{"compound": "AgAuCl4", "system": "neutral Cl vacancy (2-fold site) in a sheet, 36-atom cell, from the pure elements", "method": "r²SCAN+D3(BJ)-ATM", "remark": "doubtful: it includes the strain energy of another functional's geometry", "ΔE_f [eV]": 1.72}
{"compound": "Pt5Cu2Ga(1 0 0) surface", "space_group": "Pbam", "system": "13.4 Å slab", "method": "r²SCAN+SOC", "electronic DOS in a window of about ±0.2 eV centered on the Fermi energy [states/eV per atom]": 0.660}
{"compound": "Be8Se7O", "space_group": "P3m1", "method": "HSE06 hybrid DFT", "strong-absorption edge at α = 10 × 10⁴ cm⁻¹ [eV]": 5.189, "power reflection coefficient at 589 nm [%]": 17.36, "index of refraction at 589 nm": 2.428, "extinction coefficient at 589 nm": 0.000, "index of refraction at 193 nm": 3.975, "extinction coefficient at 193 nm": 1.207}
{"compound": "Co2AlGe2", "space_group": "P-3m1", "method": "DFT (PBEsol)", "electronic DOS in a window of about ±0.4 eV centered on the Fermi energy [states/eV per atom]": 0.428}
{"compound": "Zr3FeAl3Si2", "space_group": "P31m", "system": "neutral Fe_Zr, 27 atoms per supercell, pure elements as reference", "method": "PET-OMat-S (machine-learned potential)", "ΔE_f [eV]": 2.53}
{"compound": "BaPt2Zn2", "space_group": "I4/mmm", "method": "MACE-MPA-0 (machine-learned potential)", "lowest optical-branch frequency at the BZ center (negative for an imaginary mode) [cm⁻¹]": 60.31}
{"compound": "Al5P2As2Sb", "space_group": "Cm", "system": "Te substituting for P (site 1 of 2), 1 in 10", "method": "DFT (PBEsol)", "substitution energy E_sub [eV]": 1.19}
{"compound": "ZrGeSSe3", "space_group": "Cmc2_1", "system": "sheet, 1 ML", "method": "r2SCAN meta-GGA", "electron affinity (EA) [eV]": 4.03}
{"compound": "Ga2BiSbO8", "space_group": "Cmmm", "method": "SevenNet-0 (machine-learned potential)", "volume [A^3/atom]": 11.8}
{"compound": "LiAg2VS3Se", "space_group": "Cm", "method": "HSEsol", "median energy of optical excitations [eV]": 5.516}
{"compound": "Co2PtPd(1 1 0) surface", "space_group": "P4/mmm", "system": "7.5 Å slab", "method": "r2SCAN meta-GGA", "work function [eV]": 4.90}
{"compound": "Ti6VRh5", "space_group": "Cmmm", "method": "DFT (PBEsol)", "formation energy per atom [eV per atom]": -0.69}
{"compound": "TiN3Cl3", "space_group": "P-1", "system": "O_Cl (site 3 of 3), doped with 8.33% oxygen", "method": "rVV10", "cell spin magnetic moment [Bohr magnetons]": 1, "maximum local spin moment [Bohr magnetons]": 0.456}
{"compound": "Mg2AgAlS4", "space_group": "I-42m", "method": "MACE-MPA-0 (machine-learned potential)", "K_0 [GPa]": 58}
{"compound": "Pt7In3", "space_group": "P-1", "system": "Ni_Pt (site 1 of 4), 1/21 substitution", "method": "DFT (PBEsol)", "electronic DOS in a window of about ±0.4 eV centered on the Fermi energy [states/eV per atom]": 0.567}
{"compound": "FeRu2Ni2Cu", "space_group": "C2", "method": "DFT (PBEsol)", "remark": "not the ground state", "electronic DOS in a window of about ±0.4 eV centered on the Fermi energy [states/eV per atom]": 1.336, "spin polarization P close to the Fermi level [%]": 4.08, "maximum local spin moment [Bohr magnetons]": 1.774, "energy of mixing ΔE_mix (reference states: Ru3Ni2Cu and Fe3Ni2Cu, both in space group C2) [meV per atom]": 45.92}
{"compound": "Cu2SnCl6", "system": "neutral V_Cu in a sheet, 36 atoms per supercell", "method": "r2SCAN meta-GGA", "cell spin magnetic moment [Bohr magnetons]": 1, "maximum local spin moment [Bohr magnetons]": 0.228}
{"compound": "KFeAgF6", "space_group": "C2", "system": "neutral F vacancy (site 3 of 3), 27-atom cell, from the pure elements", "method": "HSE06 hybrid DFT", "remark": "doubtful: the cells may be in different spin or electronic states, so their differences needn't come from the stated change", "ΔE_f [eV]": 1.94}
{"compound": "V2MoCr(1 1 0) surface", "space_group": "P4/mmm", "system": "4.2 Å slab", "method": "r²SCAN+rVV10", "surface energy [J m-2]": 3.26}
{"compound": "Ru2PtGa3", "space_group": "P4/mmm", "system": "Mn_Ru, 1/8 substitution", "method": "r2SCAN meta-GGA", "electronic DOS in a window of about ±0.4 eV centered on the Fermi energy [states/eV per atom]": 0.327, "spin polarization P close to the Fermi level [%]": -12.99, "cell spin magnetic moment [Bohr magnetons]": 3.692, "maximum local spin moment [Bohr magnetons]": 3.600}
{"compound": "Ag2CdGeS4", "space_group": "Pmn2_1", "method": "HSE06 hybrid DFT", "computed largest gap near E_F [eV]": 1.772, "computed gap between the highest occupied and lowest unoccupied levels [eV]": 1.772, "experiment": "Ag2CdGeS4 (Pna21): optical gap = 2.32 eV (at an unstated temperature, by diffuse reflectance spectroscopy)"}
{"compound": "AuAsTe", "space_group": "P21/c", "system": "(001) surface, 12.9 Å film", "method": "HSE06 hybrid DFT", "electronic DOS in a window of about ±0.2 eV centered on the Fermi energy [states/eV per atom]": 0.226}
{"compound": "CaMg6Cu6", "space_group": "P6/mmm", "system": "neutral Mg vacancy (15-fold site), 39-atom cell", "method": "HSE06 hybrid DFT", "electronic DOS in a window of about ±0.4 eV centered on the Fermi energy [states/eV per atom]": 0.368}
{"compound": "ordered Mg0.4Zn0.6S0.2Se0.8", "space_group": "R3m", "method": "r2SCAN meta-GGA", "a-axis lattice constant [angstrom]": 4.036, "lattice constant c [angstrom]": 49.81}
{"compound": "Sc5O2", "space_group": "P-1", "system": "vanadium substitutional on Sc (site 3 of 3), 1/20 substitution", "method": "HSE06 hybrid DFT", "electronic DOS in a window of about ±0.4 eV centered on the Fermi energy [states/eV per atom]": 0.581}
{"compound": "Ga2In3P2Sb3", "space_group": "Cm", "method": "r2SCAN meta-GGA", "volume [A^3/atom]": 28.8}
{"compound": "ordered Ni3Si3.5Ge0.5", "space_group": "Pm", "method": "PET-OMat-S (machine-learned potential)", "aggregate shear-wave velocity V_S [km/s]": 2.844, "θ_D from the mean sound velocity [K]": 403.1}
{"compound": "Sc3BiTe2(1 1 0) surface", "space_group": "I4/mmm", "system": "8.8 Å slab", "method": "DFT (PBEsol)", "work function [eV]": 3.45}
{"compound": "La2AgSn2", "space_group": "P4/mbm", "method": "DFT (PBEsol)", "electronic DOS in a window of about ±0.2 eV centered on the Fermi energy [states/eV per atom]": 0.649, "Hill shear modulus [GPa]": 28.27, "aggregate Young's modulus Y (VRH) [GPa]": 73.73, "C11 [GPa]": 72.34, "C12 [GPa]": 50.47, "C13 [GPa]": 55.80}
{"compound": "AlBP2", "space_group": "Pmn2_1", "system": "neutral V_Al, 32 atoms per supercell, pure elements as reference", "method": "HSE06 hybrid DFT", "remark": "doubtful: it includes the strain energy of another functional's geometry", "ΔE_f [eV]": 3.26}
{"compound": "Y2CrCo2Al", "space_group": "C2/m", "method": "DFT (PBEsol)", "total magnetic moment per atom [μB per atom]": 0.35}
{"compound": "ordered Hf0.5Zr0.5Cu3", "space_group": "Pmm2", "system": "Au_Cu (site 3 of 4), 1/24 substitution", "method": "DFT (PBEsol)", "electronic DOS in a window of about ±0.4 eV centered on the Fermi energy [states/eV per atom]": 0.472}